First-principles data

With rSCAN, we obtain for an atomically thin sheet of MoO₂Br₂ (+0.5% equibiaxial in-plane strain) a calculated band-gap energy of 1.65 eV.
Calculations on Fe3CoPt3Ni5 in Pmm2 (+3% biaxial strain in the (001) plane, other dimensions held) with DFT (PBEsol) yield a total magnetic moment per atom of 1.24 μ_B/atom.
With PET-OMat-S (machine-learned potential), we obtain for FeCo in Pm-3m (ε_[111] = -2%, uniaxial) a strain energy Es of 4.581 meV/atom and a σ_uniaxial (tensile > 0) of -6.565 GPa.
Calculations on CuI in P4/nmm with GW (G₀W₀@PBE) yield a calculated lowest direct bandgap of 2.299 eV. When CuI (sphalerite, F-43m) is measured, the band gap is 2.95 eV (298 K, direct).
Calculations on an atomically thin sheet of VHfS₄ (lattice fixed to that of HfVSe₄) with DFT-LDA yield a total magnetic moment per atom of 0.17 μ_B/atom.
Calculations on ZrAl₂PbO₆ in Imm2 with MACE-MPA-0 (machine-learned potential) (remark: without LO-TO splitting) yield a maximum zone-center phonon frequency (no LO-TO splitting) of 717 cm^-1.
Calculations on Ga6N5P in Cm (+2% biaxial strain in the (001) plane) with DFT (PBE) yield a maximum first-shell bond length around nitrogen of 2.074 Å and a (001) out-of-plane strain of -1.402 %.
Calculations on rock-salt ZrN with r2SCAN meta-GGA yield an atomic volume of 12.1 Å3/atom. In experiments on it, the volume is 11.99 Å³/atom (diffraction).
With optB88-vdW, we obtain for Pb₂MnNbSi₂ in C2/m a D(E) averaged from about 0.2 eV below to about 0.2 eV above EF of 0.632 states/eV per atom, a spin polarisation near the Fermi level of -23.94 % and a largest local magnetic moment (spin contribution) of 3.428 μB.
With PBE+D3(BJ), we obtain for TaAsCl in R3m (at 1 GPa) an atomic volume of 18.9 Å3/atom.
Calculations on ordered Cd₀.₅Mg₂.₅Sb₂ in P-42m with DFT (PBEsol) yield a heat of formation of -0.17 eV/atom.
Calculations on CaF2 in Fm-3m (+2% biaxial strain in the (001) plane, other dimensions held) with GW (G₀W₀@PBE) yield a calculated band-gap energy of 10.28 eV. As measured, unstrained CaF2 (Fm-3m) has a band gap of 12.0 eV (298 K).
Calculations on Ga8SnGeO16 in P-1 (-1% biaxial strain in the (010) plane) with DFT (PBEsol) yield an effective mass of electrons of 0.26 mₑ.
Calculations on AlV₂C MAX phase in P6₃/mmc (ε_[0001] = +2%, uniaxial) with r2SCAN meta-GGA yield a lattice parameter along the a axis of 2.873 Å, a unit-cell edge length c of 13.38 Å, a mass per unit volume of 4.893 g/cm³, a mean NN distance of 2.199 Å, a minimum first-shell distance around V of 2.012 Å and a maximum first-shell bond length around vanadium of 2.012 Å. In the lab, unstrained AlV2C (211 MAX phase, P63/mmc) shows a density of 4.8 g/cm³. In the lab, unstrained AlV2C (MAX phase, P63/mmc) shows a = 2.91, c = 13.19 Å.
With PBE0, we obtain for In₂CdSe₄ in P-42m a calculated band-gap energy of 2.46 eV. When it is measured, the band gap is 1.55 eV (photocurrent spectral response in a photoelectrochemical cell).
With DFT-LDA, we obtain for AlB2-type ScB2 in P6/mmm (+2% uniaxial strain along [11-20], other dimensions held) a D(E) averaged from about 0.2 eV below to about 0.2 eV above EF of 0.311 states/eV per atom and a mean carrier speed at the Fermi energy of 5.920 10⁵ m/s.
With rVV10, we obtain for cubic NbN (lattice fixed to that of ZrN) a D(E) averaged from about 0.2 eV below to about 0.2 eV above EF of 0.622 states/eV per atom.
With r2SCAN meta-GGA, we obtain for Re₃WSe₅Te₃ in P3m1 a D(E) averaged from about 0.4 eV below to about 0.4 eV above EF of 0.418 states/eV per atom, a spin polarisation near the Fermi level of 60.87 % and a largest local magnetic moment (spin contribution) of 0.799 μB.
Calculations on In₃BAs₃Bi in Amm2 with PET-OMat-S (machine-learned potential) yield an atomic volume of 24.8 Å3/atom.
With RPBE, we obtain for D03 Fe3Ga in Fm-3m (on the lattice of Fe3Al) a D(E) averaged from about 0.2 eV below to about 0.2 eV above EF of 1.029 states/eV per atom, a mean carrier speed at the Fermi energy of 2.588 10⁵ m/s, a spin polarisation near the Fermi level of -49.87 % and a largest local magnetic moment (spin contribution) of 2.432 μB. Measurements on unstrained Fe3Ga (Fm-3m) find an ordered moment of 1.5 μB (for Fe, 298 K, site A).
Calculations on an atomically thin sheet of Pb₄S₂SeTe with DFT (PBE) (remark: doubtful) yield an IP of 4.33 eV.
With rigid-ion Morse (force field), we obtain for AlScO₃ in R3 (biaxial ε∥ = -1%, (0001) plane) an atomic volume of 10.0 Å3/atom. Experimentally, unstrained AlScO3 (Pnma) has a volume of 9.30 Å³/atom (diffraction).
Calculations on ordered Mg₀.₆Zn₀.₄O in C2/m (ε_[001] = -1.5%, uniaxial) with SevenNet-l3i5 (machine-learned potential) yield a strain energy Es of 1.687 meV/atom and a σ_uniaxial (tensile > 0) of -3.609 GPa.
With DFT (PBEsol), we obtain for H₄MgO₂Cl₂ in C2/m a Debye temperature ΘD from the average sound velocity of 328.6 K.
With DFT (PBE), we obtain for RhTe in P6₃mc a D(E) averaged from about 0.2 eV below to about 0.2 eV above EF of 0.692 states/eV per atom and an energy per atom referenced to the P63/mmc structure of 257.4 meV/atom.
Calculations on MoFeB8 in C2/m (-2.25% uniaxial strain along [010]) with DFT (PBE) yield an atomic volume of 7.8 Å3/atom.
Calculations on Ni₆FeMn in Cmmm (biaxial ε∥ = -1.5%, (001) plane) with DFT (PBEsol) yield a D(E) averaged from about 0.4 eV below to about 0.4 eV above EF of 0.847 states/eV per atom, a spin polarisation near the Fermi level of -16.66 %, a largest local magnetic moment (spin contribution) of 3.073 μB, a strain energy Es of 4.549 meV/atom and a mean in-plane stress (negative in compression) of -4.678 GPa.
Calculations on alpha-Sn in Fd-3m with DFT (PBEsol) yield a mean NN distance of 2.824 Å, a lattice parameter along the a axis of 6.523 Å and an average distance from the Sn site to its 4 nearest neighbors of 2.824 Å. As measured, Sn (Fd-3m) has a = 6.47 Å (α, gray, diamond cubic, 291 K).
Calculations on CuCdS₂ in R3m with PET-OMat-S (machine-learned potential) yield a G_Hill of 14.55 GPa, a Young's modulus (Voigt–Reuss–Hill average) of 40.49 GPa, an elastic tensor component C11 of 82.63 GPa, an elastic tensor component C12 of 48.75 GPa, an elastic tensor component C13 of 48.77 GPa and an elastic tensor component C33 of 102.5 GPa.
With PBE+U, we obtain for ordered Hf₀.₂₅Ti₀.₇₅O₂ in P2/m (biaxial ε∥ = -1%, (100) plane) (remark: doubtful) an effective mass of electrons of 0.82 mₑ.
With HSE06@PBE, we obtain for In3GaSe3S in P3m1 (at 4 GPa) a calculated band-gap energy of 1.26 eV.
With DFT (PBEsol), we obtain for Cu₅Co₆Ru₃ in P3m1 (+1% uniaxial deformation along [0001], cell otherwise fixed) a D(E) averaged from about 0.4 eV below to about 0.4 eV above EF of 0.990 states/eV per atom, a spin polarisation near the Fermi level of -21.70 %, a largest local magnetic moment (spin contribution) of 1.609 μB, a strain energy Es of 1.187 meV/atom and a σ_uniaxial (tensile > 0) of 3.512 GPa.